First-principles data

Formula  Space group  System  Method  Remark  Result  experimental value
rhombohedral magnesium germanium nitride  R-3m, #166  -  PET-OMat-S+D3(BJ) (machine-learned potential)  -  G_VRH 154.8 GPa; E_Hill 360.8 GPa; C11 439.2 GPa; C12 97.75 GPa; C13 27.56 GPa; C33 435.1 GPa  -
Mn2Ni2N  Cmmm  -  MACE-MPA-0 (machine-learned potential)  -  G_VRH 72.87 GPa; E_Hill 189.9 GPa  -
monoclinic TiNiGeSi  Pm, #6  -  MACE-MPA-0 (machine-learned potential)  -  G_VRH 46.91 GPa; E_Hill 123.9 GPa  -
orthorhombic copper gallium oxide  Pna21, #33  -  SevenNet-0+D3(BJ) (machine-learned potential)  -  G_VRH 25.33 GPa; E_Hill 70.12 GPa; Poisson's ratio from the Hill-averaged bulk and shear moduli 0.384; aggregate compressional wave velocity VP 4.830 km/s; transverse sound velocity vt of the polycrystalline aggregate 2.095 km/s; Debye temperature (elastic) 308.7 K  -
β′-AgZn  Pm-3m  -  PET-OMat-S (machine-learned potential)  -  G_VRH 20.40 GPa; E_Hill 56.69 GPa; C11 89.83 GPa; C12 83.39 GPa; C44 53.53 GPa; Poisson's ratio from the Hill-averaged bulk and shear moduli 0.390  C11 101.9 GPa (ultrasonic pulse-echo data of Matsuo 1980), C44 54.8 GPa (ultrasonic pulse-echo data of Matsuo 1980)
rhombohedral BeHgS2  R3m, #160  -  MACE-MPA-0 (machine-learned potential)  -  G_VRH 24.32 GPa; E_Hill 64.50 GPa; C11 85.17 GPa; C12 39.55 GPa; C13 45.02 GPa; C33 144.3 GPa  -
cubic Mo6GaAs  Pm-3, #200  -  PET-OMAD-S (machine-learned potential)  -  G_VRH 123.8 GPa; E_Hill 316.3 GPa; C11 454.5 GPa; C12 127.0 GPa; C44 102.6 GPa  -
Sr2CdFeO4  I4/mmm  -  PET-OMat-S (machine-learned potential)  -  G_VRH 52.10 GPa; E_Hill 129.2 GPa; C11 231.9 GPa; C12 42.29 GPa; C13 23.82 GPa; C33 132.6 GPa  -
tetragonal Fe9NiPd2  P4/mmm, #123  -  EAM (force field)  doubtful: it relaxed to a cell whose proportions differ from the given one's by over 8%  G_VRH 68.00 GPa; E_Hill 180.5 GPa; C11 295.1 GPa; C12 79.49 GPa; C13 150.8 GPa; C33 212.1 GPa  -
monoclinic ordered In0.4Ga0.6P0.4As0.6  Cm, #8  -  MACE-MPA-0 (machine-learned potential)  -  G_VRH 29.56 GPa; E_Hill 76.64 GPa  -
rock salt indium nitride  Fm-3m, #225  -  WC  -  G_VRH 102.1 GPa; E_Hill 256.4 GPa; C11 279.1 GPa; C12 122.1 GPa; C44 121.8 GPa; Poisson's ratio from the Hill-averaged bulk and shear moduli 0.255  -
alpha-quartz SiO2  P3121  -  SevenNet-0 (machine-learned potential)  -  G_VRH 43.34 GPa; E_Hill 91.70 GPa; E − E(P3221) 0.00 meV atom⁻¹; Poisson's ratio from the Hill-averaged bulk and shear moduli 0.058; aggregate compressional wave velocity VP 6.094 km/s; transverse sound velocity vt of the polycrystalline aggregate 4.175 km/s  shear modulus 45 GPa (quartz), Young's modulus 76 GPa (quartz, single crystal, whisker, along whisker axis), Poisson's ratio 0.082 (trigonal, polycrystal, 293 K, isotropic average from single-crystal data), longitudinal speed of sound 6.05 km/s (quartz), transverse speed of sound 4.09 km/s (295 K, Voigt-Reuss-Hill average of measured elastic constants)
rhombohedral CsYF4  R-3m, #166  -  PET-MAD-S 1.6+D3(BJ) (machine-learned potential)  -  G_VRH 25.38 GPa; E_Hill 66.34 GPa; C11 90.65 GPa; C12 49.68 GPa; C13 33.24 GPa; C33 102.7 GPa  -
trigonal ordered Sn0.25Si1.25Ge0.5C  P3m1, #156  -  PET-OMAD-S (machine-learned potential)  -  G_VRH 63.63 GPa; E_Hill 164.0 GPa; C11 200.2 GPa; C12 78.08 GPa; C13 85.97 GPa; C33 280.3 GPa  -
RuNiAg2  P4/mmm  -  PET-OMat-S (machine-learned potential)  -  G_VRH 39.86 GPa; E_Hill 108.7 GPa; C11 211.7 GPa; C12 85.19 GPa; C13 108.1 GPa; C33 168.0 GPa  -
inverse perovskite Sc3InC  -  -  RPBE  -  G_VRH 79.07 GPa; E_Hill 184.4 GPa; C11 196.3 GPa; C12 39.90 GPa; C44 79.68 GPa; Poisson's ratio from the Hill-averaged bulk and shear moduli 0.166  -
tetragonal BeTeO4  I-4, #82  -  r2SCAN meta-GGA  -  G_VRH 18.98 GPa; E_Hill 45.05 GPa; C11 57.64 GPa; C12 -10.15 GPa; C13 19.70 GPa  -
monoclinic Ir2PtPdSi4  Pm, #6  -  SevenNet-l3i5 (machine-learned potential)  -  G_VRH 34.91 GPa; E_Hill 97.85 GPa  -
cubic ruthenium monosilicide  P213, #198  lattice parameters set to CoSi values  DFT (PBEsol)  -  G_VRH 211.2 GPa; E_Hill 564.0 GPa; C11 844.2 GPa; C12 435.4 GPa; C44 215.8 GPa  -
rhombohedral InAlO3  R3c, #161  -  DFT (PBE)  -  G_VRH 94.38 GPa; E_Hill 238.4 GPa; C11 351.5 GPa; C12 142.9 GPa; C13 81.35 GPa  -
NbCo2Al  P4/mmm  -  MACE-MPA-0 (machine-learned potential)  -  G_VRH 87.22 GPa; E_Hill 228.7 GPa; C11 299.1 GPa; C12 116.8 GPa; C13 164.4 GPa; C33 350.2 GPa  -
tetragonal PbSnSTe  P4/mmm, #123  -  DFT (PBE)  -  G_VRH 26.43 GPa; E_Hill 66.01 GPa; C11 77.21 GPa; C12 43.72 GPa; C13 8.75 GPa; C33 117.6 GPa  -
trigonal WNb3Mo2C3  P3m1, #156  -  PET-OMat-S (machine-learned potential)  -  G_VRH 115.5 GPa; E_Hill 298.6 GPa; C11 431.5 GPa; C12 130.9 GPa; C13 153.7 GPa; C33 418.3 GPa  -
monoclinic Ta2V2CN3  C2/m, #12  -  MACE-MPA-0 (machine-learned potential)  -  G_VRH 136.3 GPa; E_Hill 342.6 GPa; Poisson's ratio from the Hill-averaged bulk and shear moduli 0.257; aggregate compressional wave velocity VP 6.192 km/s; transverse sound velocity vt of the polycrystalline aggregate 3.542 km/s; Debye temperature (elastic) 545.8 K  -
monoclinic LiInBr2I2  P2/m, #10  -  MACE-MPA-0+D3(BJ) (machine-learned potential)  -  G_VRH 8.12 GPa; E_Hill 21.23 GPa; Poisson's ratio from the Hill-averaged bulk and shear moduli 0.307  -
diamond-cubic germanium  Fd-3m, #227  -  DFT (PBE)  -  G_VRH 43.80 GPa; E_Hill 105.9 GPa; C11 104.5 GPa; C12 38.65 GPa; C44 53.01 GPa; Poisson's ratio from the Hill-averaged bulk and shear moduli 0.209  shear modulus 53.82 GPa (cubic, 298 K), Young's modulus 141 GPa (single crystal), C11 129 GPa (cubic, single crystal, 298 K), C12 47.9 GPa (single crystal, 293 K, ultrasonic), C44 67 GPa (single crystal, 293 K, ultrasonic), Poisson's ratio 0.28
monoclinic ordered Ta0.25Nb0.75P  Cc, #9  Cc-ordered, unlike-pair fraction 50%  PET-OMat-S (machine-learned potential)  -  G_VRH 110.1 GPa; E_Hill 276.5 GPa; frequency of the highest optical mode at Γ in the computed cell 414.0 cm^-1; energy relative to the C2 ordering 0.095 meV atom⁻¹; Poisson's ratio from the Hill-averaged bulk and shear moduli 0.256; aggregate compressional wave velocity VP 6.680 km/s  -
zinc blende cadmium sulfide  F-43m, #216  -  DFT-LDA  -  G_VRH 18.74 GPa; E_Hill 51.56 GPa; C11 82.67 GPa; C12 62.11 GPa; C44 28.01 GPa  CdS (P63mc): shear modulus 15 GPa, Young's modulus 45 GPa
rhombohedral ordered Zr0.8Hf0.2N  R-3m, #166  -  SevenNet-l3i5 (machine-learned potential)  -  G_VRH 122.8 GPa; E_Hill 315.7 GPa; C11 406.5 GPa; C12 159.5 GPa; C13 177.7 GPa; C33 362.4 GPa  -
trigonal Au5Ag6Al3  P3m1, #156  -  SevenNet-0 (machine-learned potential)  -  G_VRH 10.95 GPa; E_Hill 31.68 GPa; C11 102.3 GPa; C12 89.15 GPa; C13 93.10 GPa; C33 143.2 GPa  -
trigonal Ta2NbMoP4  P3m1, #156  -  PET-OMat-S (machine-learned potential)  -  G_VRH 124.2 GPa; E_Hill 307.5 GPa; C11 284.6 GPa; C12 114.8 GPa; C13 139.0 GPa; C33 448.2 GPa  -
rhombohedral MgCdPbGeO6  R3, #146  -  PET-OMat-S (machine-learned potential)  -  G_VRH 62.08 GPa; E_Hill 161.6 GPa; C11 248.2 GPa; C12 108.3 GPa; C13 80.75 GPa; C33 200.1 GPa  -